Simulation summary

VO2 (vanadium dioxide) (#136), using the NbO2 cell parameters by PBEsol → average V-site bond length (6 nearest neighbors) 2.020 Å
Na2VNbO6 (#225) by PBEsol → wavenumber of the lowest-lying optical phonon at the Brillouin zone centre (negative if imaginary) -318.3 cm⁻¹, double refraction (n_e − n_o) 0.000
TiGe (#216) by LAK → calculated E_g 0.60 eV
Li4In2GaAs (R-3m) by AM05 → density of states within about 0.2 eV of the Fermi energy 0.288 states/eV per atom
Zn3SeTe2 (#119), +1.2% uniaxial strain parallel to [001] by PBEsol → mean strain normal to the load axis -0.425 %
Si (I-43m), +1.2% uniaxial strain along [001] by Stillinger-Weber (force field) → volume per atom 22.6 Å3/atom [lab value: unstrained Si (Fd-3m): volume = 20.02 Å³/atom (298 K, diffraction)]
wurtzite SiGe (P63mc) by LDA → volume per atom 20.6 Å3/atom
FeB-type titanium monosilicide, biaxially strained by +1.6% in the (010) plane, cell otherwise fixed by PET-MAD-S 1.6 (machine-learned potential) → elastic strain energy 7.396 meV per atom, average in-plane stress (σ_xx + σ_yy)/2 (tensile > 0) 4.957 GPa
CsCl-type LiAg (Pm-3m) by LDA (remark: doubtful) → Fermi-surface average of v_F 8.380 10⁵ m/s
YAlN2 (#166) by rev-vdW-DF2 → calculated lowest direct bandgap 2.095 eV
Rb2NaYF6 (#225), using the Cs2NaYF6 cell parameters by PET-MAD-S 1.6+D3(BJ) (machine-learned potential) → B_0 29 GPa
Ac2ZnGe (#225), using the Ac2ZnSn cell parameters by r2SCAN → B_0 34 GPa